Simulation summary

At the SevenNet-l3i5 (machine-learned potential) level, BaCuPbO4 (I4mm) shows a minimum optical phonon frequency ω_min at the Γ point (imaginary modes negative) of -47.25 cm⁻¹.
According to DFT (PBE), ZrNbSi2 (Pmm2) (in the TiNbSi2 lattice) has a calculated bandgap of 0.0 eV.
According to PET-OMAD-S+D3(BJ) (machine-learned potential), 1T-hafnium(IV) selenide (biaxially strained by -0.8% in the (0001) plane) (remark: without LO-TO splitting) has a top zone-centre optical mode of 228 cm⁻¹.
According to revPBE, MgCu2-type Au2Na (in the Au2Bi lattice) has a calculated bandgap of 0.0 eV.
According to PW91, Co3Ni2Ag (P-3m1) has a total magnetic moment per atom of 1.0 Bohr magnetons per atom.
At the DFT (PBEsol) level, CdZn3Se2Te2 (Pm) shows a conduction-band effective mass of 0.07 m0.
In experiments on unstrained HfO2 (P21/c), the volume is 11.53 Å³/atom (diffraction). According to SevenNet-l3i5 (machine-learned potential), polar orthorhombic hafnium(IV) oxide (Pca21) (biaxially strained by +1.2% in the (001) plane) has a mean atomic volume of 11 Å3/atom.
According to r2SCAN meta-GGA, Al2PSb (P3m1) (-0.5% uniaxial deformation along [11-20]) has an a-axis lattice constant of 4.102 Å, a cell parameter along the c axis of 6.792 Å, a density ρ of 3.480 g/cc, an average nearest-neighbor distance of 2.454 Å, a minimum first-shell coordination distance d_min of Sb of 2.588 Å and a longest center-to-vertex distance in the Sb coordination polyhedron of 2.665 Å.
As measured, Mo (Im-3m) has a volume of 15.57 Å³/atom (diffraction). At the DFT (PBE) level, Mo (molybdenum) shows a mean atomic volume of 16 Å3/atom.
According to DFT (PBE), Zn2SSe (P-4m2) (+2.4% biaxial strain in the (110) plane, other dimensions held) has a strain energy of 9.198 meV atom⁻¹ and a ⟨σ∥⟩ (tension positive) of 3.017 GPa.
According to rSCAN, Mn2Fe3Pt4Ni3 (Amm2) has a N(E) within ~0.4 eV of EF of 0.672 states/eV per atom, a spin polarisation near the Fermi level of -53.17 % and a largest local magnetic moment (spin contribution) of 3.765 μ_B.
At the SevenNet-l3i5 (machine-learned potential) level, VTaO4 (P-4m2) (at p = 2.5 GPa) shows a mean atomic volume of 10 Å3/atom.
In the lab, unstrained InTe (Fm-3m) shows a volume of 29.22 Å³/atom (diffraction). At the PBE+D3(BJ) level, InTe (indium(II) telluride) (P-6m2) (biaxially strained by -0.75% in the (0001) plane) shows a mean atomic volume of 34 Å3/atom.
In the lab, Ni3Fe (Pm-3m) shows a saturation moment per atom of 1.183 μB (magnetic induction). At the DFT (PBE) level, L12 Ni3Fe (Pm-3m) shows a total magnetic moment per atom of 1.2 Bohr magnetons per atom.
At the DFT (PBEsol) level, Fe4STe3 (Pmm2) (biaxially strained by +2% in the (100) plane) (remark: doubtful) shows a N(E) within ~0.2 eV of EF of 0.765 states/eV per atom, a spin polarisation near the Fermi level of -15.88 %, a largest local magnetic moment (spin contribution) of 2.013 μ_B, a strain energy of 2.052 meV atom⁻¹ and a ⟨σ∥⟩ (tension positive) of 0.884 GPa.
At the DFT (PBEsol) level, V2SnSiO8 (Imm2) (on the lattice of SnSiGe2O8) shows a total magnetic moment per atom of 0.2 Bohr magnetons per atom.
At the PET-OMat-S+D3(BJ) (machine-learned potential) level, RuNiSi2 (P21) (-3.6% biaxial strain in the (001) plane, other dimensions held) shows a strain energy of 57.57 meV atom⁻¹ and a ⟨σ∥⟩ (tension positive) of -24.05 GPa.
Experiment gives Li2CoCl4 (Cmmm) a saturation moment per atom of 0.34 μB (powder, in a saturating field, 2.5 K, SQUID magnetisation at 70 kOe). According to r²SCANh, Li2CoCl4 (Cmmm) has a total magnetic moment per atom of 0.4 Bohr magnetons per atom.
According to DFT (PBE), Sc7CCl12 (R-3) (at p = 8 GPa) has a mean atomic volume of 19 Å3/atom.
At the DFT (PBEsol) level, TaSbO5 (Amm2) shows a minimum optical phonon frequency ω_min at the Γ point (imaginary modes negative) of -29.95 cm⁻¹.
According to HSE06@PBE, Ge2N2O (Cmc21) has a calculated bandgap of 4.3 eV.
In the lab, HgS (P3121) shows a band gap of 2.0 eV (red form). At the PBE0 level, HgS (P63mc) shows a calculated bandgap of 0.9 eV.
At the DFT (PBE) level, Sr2ZrTaO6 (P4/mmm) (remark: doubtful: it includes the strain energy of another functional's geometry) shows a ΔEf of -3.1 eV/atom.
At the optB88-vdW level, W2Mo (P-3m1) shows a N(E) within ~0.2 eV of EF of 0.518 states/eV per atom and an average Fermi velocity of 7.856 10⁵ m/s.